Simulation summary

AlCuS2 [No. 166] by revTPSS -> calculated lowest direct bandgap 2.046 eV [lab value: AlCuS2 (chalcopyrite, I-42d): band gap = 3.5 eV (direct)]
XeF2 [No. 139] by HSE06+D3 -> calculated lowest direct bandgap 4.829 eV, direction-averaged hole mass mh (harmonic mean) 1.792 mₑ
C5H13Cl3N2Cd [No. 4], using the C5H13Cl3N2Zn cell parameters by rVV10 -> calculated lowest direct bandgap 4.182 eV
C6H4Br2S [No. 14], pressure: 1.5 GPa by HSE06+D3 -> calculated lowest direct bandgap 3.487 eV, direction-averaged hole mass mh (harmonic mean) 1.938 mₑ
C10H8N2O2S [No. 2] by mBEEF -> calculated lowest direct bandgap 2.433 eV
Ga2Sc3N5 [No. 12], using the Ga2Al3N5 cell parameters by MS1 -> calculated lowest direct bandgap 1.771 eV
Ba4Zr3S10 [I4/mmm] by PBE0+SOC -> calculated lowest direct bandgap 2.193 eV
BaCdNH [No. 186] by DD-r²SCANH -> calculated lowest direct bandgap 2.447 eV, median energy of optical transitions 5.504 eV
HfSiC2 [R3m] by mTASK -> calculated lowest direct bandgap 1.639 eV
SrSnV2O8 [P-3m1] by HSEsol (remark: doubtful: the cell's symmetry or starting geometry may have kept it from a lower structure) -> calculated lowest direct bandgap 4.862 eV
Al2GeS [I-42d] by B1WC -> calculated lowest direct bandgap 2.249 eV, median energy of optical transitions 4.752 eV
SrCuSeF [No. 129], (001) in-plane biaxial strain of +1.5% by RS-DDH -> calculated lowest direct bandgap 2.540 eV, median energy of optical transitions 7.101 eV [lab value: SrCuSeF (P4/nmm): band gap = 2.8 eV (film, UV-vis-NIR optical transmission)]
TlInCl6 [No. 5], (001) in-plane biaxial strain of -3.6% by M05 -> calculated lowest direct bandgap 5.070 eV
ScBr3 [No. 176] by HSE06 -> calculated lowest direct bandgap 3.674 eV [lab value: ScBr3 (R-3): optical gap = 3.5 eV (p to d band edge, approximate, optical absorption)]
tetragonal BaWO4 by AM05 -> calculated lowest direct bandgap 4.806 eV
C14H4Se12 [No. 2] by HSE06+D3(BJ) -> calculated lowest direct bandgap 1.837 eV
Sn3Pb3STe5 [No. 8] by HSE06 -> calculated lowest direct bandgap 0.610 eV
CrS2 [Fmm2], on the lattice of VS2 by HSE06+D3(BJ) -> calculated lowest direct bandgap 0.968 eV, median energy of optical transitions 2.387 eV
AuAsO4 [No. 15] by r²SCANh -> calculated lowest direct bandgap 3.379 eV
Cd5HgSSe5 [No. 146] by HSE06 -> calculated lowest direct bandgap 1.308 eV
Cs2CuIrCl6 [No. 225] by HSE03 -> calculated lowest direct bandgap 1.729 eV
C2I4O2Pt2 [C2/c], +1.6% biaxial strain in the (010) plane by HSE06+D3(BJ) -> calculated lowest direct bandgap 2.624 eV
K2ZrI4Br2 [No. 87] by HSE06 -> calculated lowest direct bandgap 3.050 eV
W2S3Se [No. 8], under biaxial strain of +2.4% in the (100) plane, other dimensions fixed by LDA -> calculated lowest direct bandgap 1.450 eV
Se2S [No. 4], pressure: 4 GPa by GLLB-SC -> calculated lowest direct bandgap 2.026 eV
Ag4Cd2SnGeS8 [Pm], at 4.5 GPa by BEEF-vdW -> calculated lowest direct bandgap 0.778 eV
C6N4 [No. 14] by r²SCAN+rVV10 -> calculated lowest direct bandgap 2.493 eV
C12H12N2Te2 [No. 2], pressure: 4 GPa by HISS -> calculated lowest direct bandgap 2.044 eV, direction-averaged hole mass mh (harmonic mean) 0.804 mₑ
V2CoIrSi2 [P-4m2] by HLE17 -> calculated lowest direct bandgap 0.440 eV
r-BN [R3m], at 1.5 GPa by LDA -> calculated lowest direct bandgap 4.604 eV [lab value: BN (hexagonal (layered), P63/mmc): smallest direct gap = 6.42 eV (film, 300 K, photocurrent excitation spectroscopy)]
KPH [No. 1], under uniaxial strain of +3% in the [100] direction by evGW0@r²SCAN -> calculated lowest direct bandgap 4.209 eV
CdGaSbS [No. 160], (11-20) in-plane biaxial strain of +3% by r²SCANh -> calculated lowest direct bandgap 0.518 eV